Calculated properties

According to HSE06, H2 O6 Sb2 Zr1 (space group #164) has a calculated band gap of 4.8 eV.
At the GGA-PBE level, Ag6 Co5 Cu1 (space group #156) (biaxially strained by -3.6% in the (10-10) plane) shows a calculated band gap of 0.0 eV.
According to GGA-PBEsol, GeSiO4 (space group Cmmm) (+1% biaxial strain in the (001) plane) has a calculated band gap of 2.9 eV.
At the LDA level, ordered Hf0.5Ti0.5SiO4 (space group #119) (biaxially strained by -2.4% in the (001) plane) shows a calculated band gap of 2.6 eV.
In the lab, CuAl0.5Ga0.5O2 (alloy, R-3m) at ambient pressure shows a band gap of 2.84 eV (optical absorption). At the HSE06 level, Cu2GaAlO4 (space group P2/m) (at 10 GPa) shows a calculated band gap of 3.1 eV.
At the HSE06@PBE level, ordered InSe0.5S0.5 (space group #164) (biaxially strained by +1% in the (0001) plane) shows a calculated band gap of 1.1 eV.
According to GGA-PBE, C4 Hf1 Sr1 (space group #12) has a calculated band gap of 0.0 eV.
At the revPBE level, Ag3 In3 Sb1 Sn1 (space group #6) shows a calculated band gap of 0.0 eV.
According to rev-vdW-DF2, VSn2S5Se (space group P3m1) has a calculated band gap of 0.0 eV.
At the LDA (VWN) level, Hf1 N2 Y1 (space group #123) shows a calculated band gap of 0.0 eV.
In experiments on Se (P3121), the band gap is 1.8 eV (0 K). At the GGA-PBEsol level, trigonal Se (space group P3121) (remark: doubtful: it relaxed to a cell whose proportions differ from the given one's by over 8%) shows a calculated band gap of 0.4 eV.
According to r²SCAN, Cl6 Pb1 Sn1 Zn1 (space group #149) has a calculated band gap of 1.9 eV.
At the GGA-PBE level, Hg1 Mn1 Te2 (space group #8) (at the lattice parameters of CdMnTe2) shows a calculated band gap of 0.3 eV.
At the GGA-PBEsol level, ordered HfGe0.5Si0.5Se (space group #115) (at the lattice parameters of Hf2GeSiTe2) shows a calculated band gap of 0.0 eV.
According to LDA, Ba1 Mn2 P2 (space group #164) has a calculated band gap of 0.0 eV.
At the GGA-PBEsol level, SnSi11 (space group C222) (at 12 GPa) shows a calculated band gap of 0.0 eV.
At the GGA-PBEsol level, Al2 Pb1 S4 (space group #66) (biaxially strained by +2% in the (001) plane) shows a calculated band gap of 2.5 eV.
Measurements on CdIn2S4 (Fd-3m) find a band gap of 2.28 eV (spinel, 300 K, indirect, allowed, optical). According to HSE06, spinel cadmium thioindate has a calculated band gap of 2.4 eV.
According to HSE06@PBE, ordered WS1.5Te0.5 (space group #156) has a calculated band gap of 0.9 eV.
At the GGA-PBE level, Mo1 Ru3 Si3 Ti2 (space group #38) shows a calculated band gap of 0.0 eV.
At the PBE0@PBE level, Al1 B3 N4 (space group #44) shows a calculated band gap of 4.6 eV.
At the GGA-PBE level, NaSbF6 (sodium antimony hexafluoride) (space group #225) (uniaxial [110] strain of +1.6%) shows a calculated band gap of 5.0 eV.
According to HSE06, DyAlO3 (dysprosium orthoaluminate) (space group #167) has a calculated band gap of 4.9 eV.
According to GGA-PBE, Ge2 S2 Sc2 Te3 (space group #8) (at 1.5 GPa) has a calculated band gap of 0.6 eV.